Calculated properties

Compound  Space group  Case  Method  Remark  Volume [Å³/atom]  observed
PdMg  P4/mmm  -  AM05  doubtful: it relaxed to a cell whose proportions differ from the given one's by over 8%  15.7  PdMg (Pm-3m): volume 15.78 Å³/atom (diffraction)
rock-salt YN  Fm-3m  -  GGA-PBEsol  -  14.3  volume 14.65 Å³/atom (diffraction)
TiRu₂Ta  P4/mmm  -  GGA-PBE  -  15.3  -
NaCl-type BaS  -  biaxial ε∥ = +0.5%, (001) plane  GGA-PBEsol  -  32.2  unstrained BaS (Fm-3m): volume 32.58 Å³/atom (diffraction)
cubic ZnSe  -  uniaxial [001] strain of -0.8%  r²SCAN  -  22.7  unstrained ZnSe (F-43m): volume 22.55 Å³/atom (diffraction)
galena (PbS)  -  -  PET-OMAD-S (machine-learned potential)  -  25.7  volume 26.15 Å³/atom (diffraction)
hexagonal close-packed Zr  -  uniaxial [112̄0] strain of -1.2%  r²SCAN  -  23.4  unstrained Zr (P63/mmc): volume 23.28 Å³/atom (diffraction)
Cs₂NaVCl₆  Fm3̄m  -  PET-OMat-S (machine-learned potential)  -  28.8  volume 27.72 Å³/atom (296 K, diffraction)
D022 NbGa₃  -  biaxial ε∥ = +1.5%, (001) plane  GGA-PBE  -  16.6  unstrained NbGa3 (I4/mmm): volume 15.65 Å³/atom (293 K, diffraction)
zinc-blende HgTe  -  -  PET-OMAD-S+D3(BJ) (machine-learned potential)  -  33.4  volume 33.70 Å³/atom (diffraction)
HgZnSe₂  P3m1  -  LDA  -  24.6  -
WMoBSi  P3m1  -  PET-MAD-S 1.6 (machine-learned potential)  -  13.0  -
ZnHgTe2  P-4m2  -  PET-OMAD-S (machine-learned potential)  -  31.2  -
LaPd₂Ge₂  I4/mmm  -  LDA  -  18.5  -
YSi2  R-3m  -  PET-OMAD-S (machine-learned potential)  -  20.3  YSi2 (P6/mmm): volume 17.71 Å³/atom (diffraction)
InAlP₂  P4̄m2  -  GFN1-xTB (tight binding)  -  23.8  -
half-Heusler LiZnAs  F-43m  -1% biaxial strain in the (001) plane  TPSS  -  17.1  -
fluorite CdF2  Fm-3m  +2.4% biaxial strain in the (001) plane  GGA-PBEsol  -  13.3  unstrained CdF2 (Fm-3m): volume 13.03 Å³/atom (diffraction)
O3-NaTiO2  R-3m  -  GGA-PBEsol  -  10.3  -
Ti₂AlC MAX phase  -  -  SevenNet-l3i5 (machine-learned potential)  -  14.0  -
vacancy-ordered double perovskite Cs2SnCl6  Fm-3m  -  PET-OMAD-S (machine-learned potential)  -  30.8  volume 30.77 Å³/atom (diffraction)
rutile GeO2  P42/mnm  -  GGA-PBE  -  9.8  volume 9.23 Å³/atom (diffraction)
D022 TiAl3  I4/mmm  +2% uniaxial strain along [110]  r²SCAN  -  15.9  -
half-Heusler HfPtGe  -  -  PET-MAD-S 1.6+D3(BJ) (machine-learned potential)  -  18.9  -